Task: estimate the PBE result for irarsite (IrAsS) (P213).
Answer: average volume per atom 16.6 Å3/atom

Task: estimate the r2SCAN+rVV10 result for Tl2Cu3O4 (Cmmm).
Answer: average volume per atom 16.3 Å3/atom

Task: estimate the r2SCAN result for NaNO₂ (C2/c).
Answer: average volume per atom 12.9 Å3/atom
In the lab, NaNO2 (Imm2) shows a volume of 13.83 Å³/atom (diffraction).

Q: What does PBE give for GdHS (P6₃/mmc)?
A: The average volume per atom is 15.7 Å3/atom.

Task: estimate the r2SCAN result for LaOsRh₂Si₂ (Cmmm).
Answer: average volume per atom 16.7 Å3/atom

Q: What does PBE give for CaCdPb (P63mc)?
A: The average volume per atom is 28.7 Å3/atom.

Task: estimate the r2SCAN+U result for CsCuO2 (C2/c) (no spin).
Answer: average volume per atom 22.0 Å3/atom
When CsCuO2 (Cmcm) is measured, the volume is 21.59 Å³/atom (diffraction).

Q: What does r2SCAN give for LaIr₃Si₂ (P6/mmm)?
A: The average volume per atom is 16.8 Å3/atom.

Q: What does r2SCAN+U give for MnF₃ (P2₁/c)?
A: The average volume per atom is 12.7 Å3/atom.
Measurements on MnF3 (C2/c) find a volume of 12.55 Å³/atom (diffraction).

Task: estimate the r2SCAN result for SrAgBi (P6₃/mmc).
Answer: average volume per atom 30.2 Å3/atom
In the lab, SrAgBi (P63/mmc) shows a volume of 29.10 Å³/atom (diffraction).

Q: What does r2SCAN+D4 give for (As₄S₄)(NH₃)₂ (P1)?
A: The average volume per atom is 17.5 Å3/atom.

Task: estimate the r2SCAN+rVV10 result for SrLaI₃ (Cmc2₁).
Answer: average volume per atom 37.6 Å3/atom

Q: What does optB88-vdW give for Tl₂Hg₃S₄ (C2)?
A: The average volume per atom is 27.1 Å3/atom.
Experiment gives Tl2Hg3S4 (C2/c) a volume of 25.07 Å³/atom (293 K, diffraction).

Q: What does PBE give for Eu₂CrTaO₆ (P2₁/c)?
A: The average volume per atom is 12.3 Å3/atom.

Task: estimate the r2SCAN+U result for BaLaCoO4 (P21).
Answer: average volume per atom 14.6 Å3/atom

Task: estimate the r2SCAN result for Cs₂CuAlF₆ (Fm-3m).
Answer: average volume per atom 15.4 Å3/atom